wurtzite BeO in P63mc by optB86b-vdW -> isotropic shear modulus 157 GPa, E_iso 378 GPa, ν (polycrystalline) 0.206, C11 437 GPa, C12 120 GPa, C13 84.1 GPa; vs experiment: shear modulus 145 GPa (ceramic, Thermalox grade, sample density 2.84 g/cm3), Young's modulus 386 GPa (hexagonal, 293 K), Poisson's ratio 0.26 (ceramic, 99.5% BeO), C11 470 GPa (bromellite, 298 K), C12 126.5 GPa (single crystal, 300 K), C13 88.5 GPa (at room temperature, on a single crystal)
lanthanum magnesium titanate in P2₁/c by DFT (r2SCAN) -> static dielectric constant κ 32.2; vs experiment: static permittivity 27 (ceramic, microwave frequency, sol-gel)